{"formula": "ZrMoRu2(1 0 0) surface", "sg": "I4/mmm, tetragonal", "xc": "r²SCAN+rVV10", "electron work function [eV]": 4.2}
{"formula": "CsCl-type LaZn", "sg": "Pm-3m", "xc": "r2SCAN", "cell volume per atom [A^3/atom]": 26, "experiment": "volume 26.37 Å³/atom (diffraction)"}
{"formula": "Ti2BCl2", "sg": "R-3m, rhombohedral", "xc": "rev-vdW-DF2", "cell volume per atom [A^3/atom]": 16}
{"formula": "TiSe2", "sg": "P-3m1, trigonal", "xc": "PBE", "cell volume per atom [A^3/atom]": 24, "experiment": "volume 21.80 Å³/atom (diffraction)"}